First-principles data

## Ge2STe [Pm], +4.5% shear strain between [001] and [010]
DFT-PBEsol results
remark: without LO-TO splitting
highest-frequency Γ mode without LO–TO splitting: 245 cm⁻¹

## In2CO [P-6m2, #187]
DFT-PBE results
remark: without LO-TO splitting
highest-frequency Γ mode without LO–TO splitting: 440 cm⁻¹

## B2 RuAl
RPBE results
remark: without LO-TO splitting
highest-frequency Γ mode without LO–TO splitting: 304 cm⁻¹

## NiAg2 [I4/mmm]
DFT-PBEsol results
remark: without LO-TO splitting
highest-frequency Γ mode without LO–TO splitting: 218 cm⁻¹

## Mn3Co3Sn2 [P-4m2, #115]
PET-OMat-S (machine-learned potential) results
remark: without LO-TO splitting
highest-frequency Γ mode without LO–TO splitting: 257 cm⁻¹

## NbRuCoAl [P4mm, #99], +2% uniaxial strain along [001]
DFT-r2SCAN results
remark: without LO-TO splitting
highest-frequency Γ mode without LO–TO splitting: 366 cm⁻¹

## CoPtB2 [Amm2, #38]
SevenNet-l3i5 (machine-learned potential) results
remark: without LO-TO splitting
highest-frequency Γ mode without LO–TO splitting: 683 cm⁻¹

## L10 AuCu, +1% biaxial strain in the (001) plane
EAM (force field) results
remark: without LO-TO splitting
highest-frequency Γ mode without LO–TO splitting: 198 cm⁻¹

## ZnSiO3 [C2/m], +1% uniaxial strain along [010]
DFT-r2SCAN results
remark: without LO-TO splitting
highest-frequency Γ mode without LO–TO splitting: 927 cm⁻¹

## Ti3AlN [Pm-3m], +2% uniaxial strain along [110]
SevenNet-l3i5 (machine-learned potential) results
remark: without LO-TO splitting
highest-frequency Γ mode without LO–TO splitting: 512 cm⁻¹

## RbCaInP2 [P-4m2, #115], -1.2% biaxial strain in the (001) plane
DFT-PBEsol results
remark: without LO-TO splitting
highest-frequency Γ mode without LO–TO splitting: 325 cm⁻¹

## GaP [F-43m, #216], on the lattice of InP
SevenNet-0 (machine-learned potential) results
remark: without LO-TO splitting
highest-frequency Γ mode without LO–TO splitting: 248 cm⁻¹
experiment: unstrained GaP (zinc blende, F-43m): highest zone-centre phonon = 367 cm⁻¹ (Raman spectroscopy)

## Ti2Ag [I4/mmm, #139], +3% uniaxial strain along [110]
DFT (LDA) results
remark: without LO-TO splitting
highest-frequency Γ mode without LO–TO splitting: 304 cm⁻¹

## Sc2AlGaSb4 [P4/mmm, #123]
PET-MAD-S 1.6 (machine-learned potential) results
remark: without LO-TO splitting
highest-frequency Γ mode without LO–TO splitting: 220 cm⁻¹

## Al5P2As2Sb [I-4m2]
GFN1-xTB (tight binding) results
remark: without LO-TO splitting
highest-frequency Γ mode without LO–TO splitting: 409 cm⁻¹

## AlSn [P-6m2], -4.5% uniaxial strain along [0001], other dimensions held
DFT (LDA) results
remark: without LO-TO splitting
highest-frequency Γ mode without LO–TO splitting: 254 cm⁻¹

## Al2PSb [R3m, #160], at 6 GPa
DFT-r2SCAN results
remark: without LO-TO splitting
highest-frequency Γ mode without LO–TO splitting: 458 cm⁻¹

## Al3Sn [P63/mmc]
DFT-PBEsol results
remark: without LO-TO splitting
highest-frequency Γ mode without LO–TO splitting: 240 cm⁻¹

## In2Ga2As3Sb [Cm, #8]
SevenNet-l3i5 (machine-learned potential) results
remark: without LO-TO splitting
highest-frequency Γ mode without LO–TO splitting: 220 cm⁻¹

## LaCu2In [Fm-3m]
PET-OMat-S (machine-learned potential) results
remark: without LO-TO splitting
highest-frequency Γ mode without LO–TO splitting: 145 cm⁻¹

## Li2TaNbS6 [R3]
PET-OMat-S (machine-learned potential) results
remark: without LO-TO splitting
highest-frequency Γ mode without LO–TO splitting: 441 cm⁻¹

## ReNi4 [I4/m, #87]
MACE-MPA-0 (machine-learned potential) results
remark: without LO-TO splitting
highest-frequency Γ mode without LO–TO splitting: 263 cm⁻¹

## ZrSnH2 [Pmm2, #25]
PET-OMat-S (machine-learned potential) results
remark: doubtful: it relaxed to a cell whose proportions differ from the given one's by over 8%; without LO-TO splitting
highest-frequency Γ mode without LO–TO splitting: 1546 cm⁻¹

## zinc-blende GaAs [F-43m]
GFN1-xTB (tight binding) results
remark: without LO-TO splitting
highest-frequency Γ mode without LO–TO splitting: 213 cm⁻¹
experiment: highest zone-centre phonon = 269.1 cm⁻¹ (polycrystal, 295 K, micro-Raman)

## CuAl [Pm-3m]
PET-OMat-S (machine-learned potential) results
remark: without LO-TO splitting
highest-frequency Γ mode without LO–TO splitting: 246 cm⁻¹

## Hg2SeTe [P3m1]
DFT (LDA) results
remark: without LO-TO splitting
highest-frequency Γ mode without LO–TO splitting: 169 cm⁻¹

## NbMoN2 [P-6m2, #187]
DFT-PBE results
remark: without LO-TO splitting
highest-frequency Γ mode without LO–TO splitting: 582 cm⁻¹

## HfZrTi2O8 [P422, #89]
MACE-MPA-0 (machine-learned potential) results
remark: without LO-TO splitting
highest-frequency Γ mode without LO–TO splitting: 716 cm⁻¹

## alpha-GeTe [R3m]
PW91 results
remark: without LO-TO splitting
highest-frequency Γ mode without LO–TO splitting: 135 cm⁻¹
experiment: highest zone-centre phonon = 122 cm⁻¹ (rhombohedral, A1 mode, Raman)

## LuSi2NbO8 [I-4m2, #119]
MACE-MPA-0 (machine-learned potential) results
remark: without LO-TO splitting
highest-frequency Γ mode without LO–TO splitting: 1000 cm⁻¹

## CuAlF4 [Cmmm, #65], at 0.5 GPa
PBE+D3(BJ) results
remark: without LO-TO splitting
highest-frequency Γ mode without LO–TO splitting: 641 cm⁻¹

## Pb3Se2Te [P-3m1, #164], -1.5% biaxial strain in the (0001) plane
DFT-PBEsol results
remark: without LO-TO splitting
highest-frequency Γ mode without LO–TO splitting: 146 cm⁻¹